Simulation summary

Compound, Space group, System, Functional, Mean atomic volume [Å^3/atom], observed
CdHgSeTe, R3m, +0.5% uniaxial strain along [0001], Stillinger-Weber (force field), 31.0, -
PbSiGe2, R3m, -, PET-OMAD-S (machine-learned potential), 26.1, -
wurtzite InSb, -, -, LDA, 33.7, InSb (F-43m): volume = 34.12 Å³/atom (diffraction)
cotunnite-type BaI2, -, +0.75% axial strain in the [100] direction, PET-OMat-S (machine-learned potential), 44.5, unstrained BaI2 (Pnma): volume = 42.18 Å³/atom (diffraction)